Simulation summary

G0W0 from r2SCAN gives LiCl (P63mc) (start: r²SCAN) a minimum direct G0W0 band gap (r2SCAN starting point) of 9.38 eV and a G₀W₀/r²SCAN gap difference Eg(direct) − Eg(fundamental) of 0.00 eV. In experiments on LiCl (rock salt, Fm-3m), the band gap is 9.4 eV (mostly low-temperature values). G0W0 from r2SCAN predicts that NaYS2 (R-3m) (start: r²SCAN) has a minimum direct G0W0 band gap (r2SCAN starting point) of 4.88 eV and a G₀W₀/r²SCAN gap difference Eg(direct) − Eg(fundamental) of 0.90 eV. G0W0 from r2SCAN gives Ba2MgTeO6 (Fm-3m) (start: r²SCAN) a minimum direct G0W0 band gap (r2SCAN starting point) of 4.92 eV and a G₀W₀/r²SCAN gap difference Eg(direct) − Eg(fundamental) of 0.00 eV. G0W0 from r2SCAN predicts that In3AlP4 (P-43m) (start: r²SCAN) has a minimum direct G0W0 band gap (r2SCAN starting point) of 2.12 eV and a G₀W₀/r²SCAN gap difference Eg(direct) − Eg(fundamental) of 0.00 eV. In experiments on In3AlP4 (alloy, P63mc), the band gap is 2.05 eV (nanostructure, 300 K, cathodoluminescence). G0W0 from r2SCAN predicts that Cd3Nb6O11 (P-3m1) (start: r²SCAN) has a minimum direct G0W0 band gap (r2SCAN starting point) of 1.41 eV and a G₀W₀/r²SCAN gap difference Eg(direct) − Eg(fundamental) of 0.39 eV. G0W0 from r2SCAN predicts that spinel CdSc2Se4 (start: r²SCAN) has a minimum direct G0W0 band gap (r2SCAN starting point) of 1.85 eV and a G₀W₀/r²SCAN gap difference Eg(direct) − Eg(fundamental) of 0.00 eV. G0W0 from r2SCAN gives YMoN3 (C2/c) (start: r²SCAN) a minimum direct G0W0 band gap (r2SCAN starting point) of 3.28 eV and a G₀W₀/r²SCAN gap difference Eg(direct) − Eg(fundamental) of 0.19 eV. G0W0 from r2SCAN gives CdZnTeS (R3m) (start: r²SCAN) a minimum direct G0W0 band gap (r2SCAN starting point) of 1.84 eV and a G₀W₀/r²SCAN gap difference Eg(direct) − Eg(fundamental) of 0.00 eV.